First-principles data

Crystal & Symmetry & Functional & Remark & Result & lab value \\
\hline
Mg5VO6 & C2/m & r²SCAN+U & - & maximum local magnetic moment 2.24 μ_B; Js 0.00 T; ferromagnetic stabilization energy relative to the lowest competing magnetic order -4 meV per magnetic atom & - \\
Li2Al2VO5 & P-1 & r²SCAN+U & - & maximum local magnetic moment 2.20 μ_B; Js 0.00 T; ferromagnetic stabilization energy relative to the lowest competing magnetic order -189 meV per magnetic atom & - \\
Ag12RhWO8(PO4)2 & F23 & r2SCAN & - & maximum local magnetic moment 2.21 μ_B; Js 0.13 T & - \\
Ti5Hg4 & P4/nmm & r2SCAN & - & maximum local magnetic moment 0.66 μ_B; Js 0.00 T; absolute spin polarisation at the Fermi level 0.00 %; ferromagnetic stabilization energy relative to the lowest competing magnetic order -10 meV per magnetic atom & - \\
3R-TaSe2 & R3m & r²SCAN+D4 & - & maximum local magnetic moment 0.40 μ_B; Js 0.00 T; ferromagnetic stabilization energy relative to the lowest competing magnetic order -29 meV per magnetic atom & - \\
FeSbO4 & P2/c & HSE06 & - & maximum local magnetic moment 4.02 μ_B; Js 0.00 T; ferromagnetic stabilization energy relative to the lowest competing magnetic order -11 meV per magnetic atom & - \\
Fe6GaSb3 & R3m & r2SCAN & - & maximum local magnetic moment 2.66 μ_B; Js 1.08 T; absolute spin polarisation at the Fermi level 25 %; ferromagnetic stabilization energy relative to the lowest competing magnetic order 7 meV per magnetic atom & - \\
Ca4Ni3Cr(P2O7)4 & P1 & r²SCAN+U & the magnetic order is undecided & maximum local magnetic moment 3.17 μ_B; Js 0.05 T; ferromagnetic stabilization energy relative to the lowest competing magnetic order -2.3 meV per magnetic atom & - \\
LiCo3B2 & P6/mmm & r2SCAN & - & maximum local magnetic moment 1.01 μ_B; Js 0.00 T; absolute spin polarisation at the Fermi level 0.00 %; ferromagnetic stabilization energy relative to the lowest competing magnetic order -49 meV per magnetic atom & - \\
FeCo47Si23B & Pm & r2SCAN & - & maximum local magnetic moment 2.74 μ_B; Js 0.62 T; absolute spin polarisation at the Fermi level 33 %; ferromagnetic stabilization energy relative to the lowest competing magnetic order 7 meV per magnetic atom & - \\
CoPt2 & P-3m1 & r2SCAN & - & maximum local magnetic moment 2.19 μ_B; Js 0.00 T; absolute spin polarisation at the Fermi level 0.00 %; ferromagnetic stabilization energy relative to the lowest competing magnetic order -21 meV per magnetic atom & - \\
Sc4TaC4 & C2/m & r2SCAN & the magnetic order is undecided & maximum local magnetic moment 0.06 μ_B; Js 0.09 T; absolute spin polarisation at the Fermi level 35 % & - \\
Ti2Fe3Sb & P-3m1 & PBEsol & - & maximum local magnetic moment 0.62 μ_B; Js 0.15 T; absolute spin polarisation at the Fermi level 100 %; ferromagnetic stabilization energy relative to the lowest competing magnetic order 7 meV per magnetic atom & - \\
Ti2CrB6 & P6/mmm & r2SCAN & - & maximum local magnetic moment 2.01 μ_B; Js 0.32 T; absolute spin polarisation at the Fermi level 33 %; ferromagnetic stabilization energy relative to the lowest competing magnetic order 89 meV per magnetic atom & - \\
Mn3Ir5 & Cmmm & r2SCAN & - & maximum local magnetic moment 3.52 μ_B; Js 0.22 T; absolute spin polarisation at the Fermi level 49 %; ferromagnetic stabilization energy relative to the lowest competing magnetic order -201 meV per magnetic atom & - \\
Na9Ni5Sn5O19 & P1 & r²SCAN+U & - & maximum local magnetic moment 1.70 μ_B; Js 0.00 T; ferromagnetic stabilization energy relative to the lowest competing magnetic order -1 meV per magnetic atom & - \\
copper(II) chloride & Pnnm & HSE06+D3 & the magnetic order is undecided & maximum local magnetic moment 0.65 μ_B; Js 0.00 T; ferromagnetic stabilization energy relative to the lowest competing magnetic order -1 meV per magnetic atom & CuCl2 (C2/m): ordered moment 0.5 μB (for Cu, at 2 K, by neutron diffraction, on a powder) \\
Co2TaAsO6 & R-3 & r²SCAN+U+rVV10 & the magnetic order is undecided & maximum local magnetic moment 2.59 μ_B; Js 0.00 T; ferromagnetic stabilization energy relative to the lowest competing magnetic order -2 meV per magnetic atom & - \\
InZr6Sn16RuO48 & P-31m & r2SCAN & the magnetic order is undecided & maximum local magnetic moment 1.57 μ_B; Js 0.04 T; ferromagnetic stabilization energy relative to the lowest competing magnetic order 0.0 meV per magnetic atom & - \\
KCo2Sb2 & I4/mmm & r²SCAN+rVV10 & - & maximum local magnetic moment 1.58 μ_B; Js 0.00 T; absolute spin polarisation at the Fermi level 0.00 % & - \\
Sr4AgTe5 & P3m1 & r2SCAN & the magnetic order is undecided & maximum local magnetic moment 0.15 μ_B; Js 0.01 T; absolute spin polarisation at the Fermi level 27 %; ferromagnetic stabilization energy relative to the lowest competing magnetic order -0.4 meV per magnetic atom & - \\
Zr3Fe5Al & C2/m & r2SCAN & - & maximum local magnetic moment 2.57 μ_B; Js 0.66 T; absolute spin polarisation at the Fermi level 11 %; ferromagnetic stabilization energy relative to the lowest competing magnetic order 31 meV per magnetic atom & - \\
Fe5As2Te2 & P42/m & r2SCAN & - & maximum local magnetic moment 2.90 μ_B; Js 0.93 T; absolute spin polarisation at the Fermi level 9 %; ferromagnetic stabilization energy relative to the lowest competing magnetic order 10.1 meV per magnetic atom & - \\
Bi14Mg3Ni5As2O48 & P2 & r²SCAN+U & the magnetic order is undecided & maximum local magnetic moment 1.68 μ_B; Js 0.03 T; ferromagnetic stabilization energy relative to the lowest competing magnetic order -9 meV per magnetic atom & - \\